DFT results

YSc4In3N8 (Pm, #6) ((001) biaxial strain, ε = -2%) was studied in revPBE, where its directionally averaged hole effective mass (harmonic mean) equals 0.590 m0.
LaAgOS (P3m1, #156) (+6.75% [1-100]/[0001] shear strain) was studied in PET-OMat-S (machine-learned potential), where its strain energy equals 2.736 meV atom⁻¹ and its tangential stress equals 0.601 GPa.
Na4CuO3 (Cc, #9) was studied in r²SCAN, where its theoretical bandgap energy equals 0.94 eV.
hexagonal FeNiGe (+2.4% equibiaxial strain in (11-20), other strain components zero) was studied in LDA (VWN), where its theoretical bandgap energy equals 0.00 eV.
Within GGA-PBEsol, Ga2CS (P3m1) is found to have a static relative permittivity of 12.7.
GeSi2N4 (Pm) (-2% uniaxial strain along [010]) was studied in GFN1-xTB (tight binding), where its volume equals 11.7 Å^3/atom.
Cs2Pb2Cl3Br3 (P-4m2, #115) was studied in HSE06@PBE, where its theoretical bandgap energy equals 2.51 eV. In the lab, CsPbBr1.5Cl1.5 (alloy, Pnma) shows a band gap of 2.6 eV (diffuse reflectance).
Fe4VC2Si (I4/mcm, #140) was studied in GGA-PBE, where its total magnetic moment per atom equals 0.35 μ_B/atom.